Simulation summary

With DFT (r2SCAN), we obtain for MnPtZn$_{2}$ (Fm-3m) a volume per atom of 14.1 A^3/atom.
Calculations on Cu3TaTe2Se2 (Cmm2) with hybrid DFT (HSE06) yield a volume per atom of 25.6 A^3/atom.
Calculations on Tl$_{2}$Sc$_{3}$Te$_{6}$ (C2/m) with r2SCAN+rVV10 yield a volume per atom of 32.6 A^3/atom.
Calculations on NdPdBi (F-43m) with r2SCAN+rVV10 yield a volume per atom of 26.0 A^3/atom.
Calculations on Er$_{2}$Mg$_{2}$Ru (I4/mmm) with DFT (r2SCAN) yield a volume per atom of 23.1 A^3/atom.
Calculations on Pr$_{3}$TbO$_{6}$ (R-3) with DFT (r2SCAN) yield a volume per atom of 17.2 A^3/atom.
With DFT (r2SCAN), we obtain for Sr$_{3}$Ga$_{2}$O$_{6}$ (R-3m) a volume per atom of 16.2 A^3/atom.
Calculations on Hf$_{4}$ZrN$_{5}$ (R-3m) with DFT (r2SCAN) yield a volume per atom of 11.7 A^3/atom.
Calculations on La3Os (Pnma) with DFT (r2SCAN) yield a volume per atom of 31.4 A^3/atom.
With r2SCAN+U, we obtain for MgNi2F6 (P42/mnm) a volume per atom of 11.1 A^3/atom.
With rev-vdW-DF2, we obtain for Bi2Sn2S5 (Pnma) a volume per atom of 25.1 A^3/atom.
With DFT (r2SCAN), we obtain for V3W5 (R-3m) a volume per atom of 14.9 A^3/atom.
Calculations on CuCdAlTe$_{3}$ (C222$_{1}$) with HSEsol yield a volume per atom of 29.0 A^3/atom.
Calculations on ZnTe (F-43m) with DFT (r2SCAN) yield a volume per atom of 28.6 A^3/atom. Experimentally, it has a volume of 28.08 Å³/atom (diffraction).
Calculations on RaBaDy$_{4}$O$_{8}$ (Pmc2$_{1}$) with PBE0 yield a volume per atom of 15.8 A^3/atom.
Calculations on Co4Ga3Ge (R3) with DFT (r2SCAN) yield a volume per atom of 12.2 A^3/atom.